Formula & Symmetry & System & Method & Remark & Result & measured \\
\hline
Ni$_{2}$CoSi$_{6}$ & I4/mmm, tetragonal & (100) surface, 7.6 Å film & GGA-PBE & - & mean nearest-neighbour (NN) spacing 2.322 Å; extent of the slab's atomic coordinates along the surface normal 5.858 Å; minimum atomic pair distance r$_{min}$ 2.273 Å & - \\
AlIn$_{2}$As$_{2}$Sb & P3m1, trigonal & - & GGA-PBEsol & - & C$_{44}$ 23.88 GPa; ν (Hill average) 0.297; empirical-model Hv 3.891 GPa; longitudinal acoustic velocity (polycrystalline average) 4.154 km/s; transverse sound velocity v$_{t}$ of the polycrystalline aggregate 2.233 km/s; θ$_{D}$ from the mean sound velocity 243.6 K & - \\
MgGeTi2O6 & R3 & - & MACE-MPA-0 (machine-learned potential) & doubtful: it includes the strain energy of another functional's geometry & excess enthalpy over a mechanical mixture of R$\bar{3}$ GeTiO$_{3}$ and R$\bar{3}$ MgTiO$_{3}$ 99.31 meV atom⁻¹ & - \\
PtPdGe2 & Pmc21 & (010) surface, 12.5 Å film & WC & - & work function φ 4.71 eV & - \\
α-cristobalite SiO$_{2}$ & P4$_{1}$2$_{1}$2, tetragonal & - & non-SCC DFTB (tight binding) & - & mean atomic volume 13.5 Å3/atom & volume = 14.11 Å³/atom (10 K, diffraction) \\
wurtzite GaP & P63mc & neutral P vacancy, 36-atom cell & GGA-PBEsol & doubtful & net magnetic moment of the simulation cell (spin only) 0.330 μB; largest on-site spin moment 0.025 μB & - \\
InCu3O2 & P2 & - & GGA-PBE & - & mean atomic volume 16.0 Å3/atom & - \\
Zn$_{6}$Te$_{2}$SSe$_{3}$ & C2, monoclinic & - & PET-OMAD-S+D3(BJ) (machine-learned potential) & - & polycrystalline shear modulus in the Voigt-Reuss-Hill approximation 26.74 GPa; E$_{Hill}$ 70.44 GPa; largest normal-mode wavenumber at the simulation cell's Brillouin-zone center 310.3 cm^-1; excess enthalpy over a mechanical mixture of P$\bar{4}$m2 Zn$_{2}$SSe and P$\bar{4}$m2 Zn$_{2}$TeSe 4.890 meV atom⁻¹; ν (Hill average) 0.317; longitudinal acoustic velocity (polycrystalline average) 4.232 km/s & - \\
δ-GaSe & P63mc & - & HSE06@PBE & - & computed E$_{gap}$ 1.52 eV & GaSe (P63mc): band gap = 3.5 eV (film, 1 layer, 77 K, scanning tunnelling spectroscopy) \\
Mo$_{3}$TaS$_{8}$ & Imm2, orthorhombic & - & GFN1-xTB (tight binding) & - & DOS near E$_{F}$ (about ±0.4 eV) 0.295 states/eV per atom; polycrystalline shear modulus in the Voigt-Reuss-Hill approximation 25.55 GPa; E$_{Hill}$ 66.53 GPa & - \\
L12 Au$_{3}$Li & - & (111) surface, 6.9 Å film & MS2 & doubtful & DOS near E$_{F}$ (about ±0.2 eV) 0.383 states/eV per atom & - \\
ordered Ge$_{0.5}$SiSn$_{0.5}$C & P3m1, trigonal & neutral V$_\text{Sn}$ defect, 24-atom cell, from the pure elements & PW91 & doubtful: it includes the strain energy of another functional's geometry & formation enthalpy 3.12 eV & - \\
hexagonal La2O3 & P-3m1 & (0001) surface, 6.0 Å film & GGA-PBE & doubtful: it includes the strain energy of another functional's geometry & γ$_{surf}$ 0.61 J/m^2 & - \\
rock-salt RbCl & Fm-3m & (001) surface, 10.0 Å film & r²SCAN & - & E$_{vac}$ − E$_{CBM}$ 0.83 eV & RbCl (Fm-3m): electron affinity = 0.5 eV (film, photoelectric yield with synchrotron radiation) \\
4H-RuBaO$_{3}$ & - & Sb$_\text{Ru}$ defect, 1 in 8 & r²SCAN & doubtful: it includes the strain energy of another functional's geometry & substitution energy -0.89 eV & - \\
ordered Ta$_{0.5}$Nb$_{0.5}$C & P$\bar{6}$m2, hexagonal & Sb$_\text{Nb}$ defect, 1 in 9 & DFT-LDA & - & DOS near E$_{F}$ (about ±0.4 eV) 0.574 states/eV per atom & - \\
LiMnF3 & R-3 & Pb substituting for Li, 1 in 8 & r²SCAN & - & computed maximum bandgap in the neighbourhood of the Fermi energy 1.797 eV; computed energy gap between occupied and unoccupied states 1.294 eV & - \\
pyrite-type PdAs$_{2}$ & - & (001) surface, 9.0 Å film & r²SCAN & - & mean nearest-neighbour (NN) spacing 2.445 Å; extent of the slab's atomic coordinates along the surface normal 7.184 Å; minimum atomic pair distance r$_{min}$ 2.426 Å & - \\
W$_{3}$TaSe$_{8}$ & P$\bar{6}$m2, hexagonal & neutral Se$_\text{W}$ defect (site 2 of 2), 36-atom cell, from the pure elements & PET-OMAD-S (machine-learned potential) & doubtful: it includes the strain energy of another functional's geometry & formation enthalpy 4.07 eV & - \\
LiNaSiH$_{6}$ & F$\bar{4}$3m, cubic & (110) surface, 5.0 Å film & PBE+D3(BJ) & doubtful: it includes the strain energy of another functional's geometry & γ$_{surf}$ 0.53 J/m^2 & - \\
ordered Hf$_{0.75}$Zr$_{0.25}$Se$_{0.75}$S$_{0.25}$Te & Cm, monoclinic & - & MACE-MPA-0 (machine-learned potential) & doubtful: it includes the strain energy of another functional's geometry & E$_{form}$ -1.11 eV per atom & - \\
Y$_{2}$O$_{3}$ & - & slab cut parallel to the (100) plane, about 11 Å thick & HSE06@PBE & - & computed E$_{gap}$ 5.00 eV & - \\
Sn & Cmce & (001) surface, 6.5 Å film & r²SCAN & doubtful: it includes the strain energy of another functional's geometry & γ$_{surf}$ 0.27 J/m^2 & Sn (I41/amd): mean surface energy = 0.685 J/m² (at the melting point) \\
orthorhombic NiTiSi & Pnma, orthorhombic & - & GGA-PBEsol & - & E$_{form}$ -0.92 eV per atom & - \\